Computed values

formula, space group, experiment, method, volume [Å³/atom]
Mo1 W1, C2/m, -, MACE-MPA-0 (machine-learned potential), 16
ZnSe, Fm-3m, ZnSe (F-43m): volume 22.76 Å³/atom (diffraction), MACE-MPA-0 (machine-learned potential), 19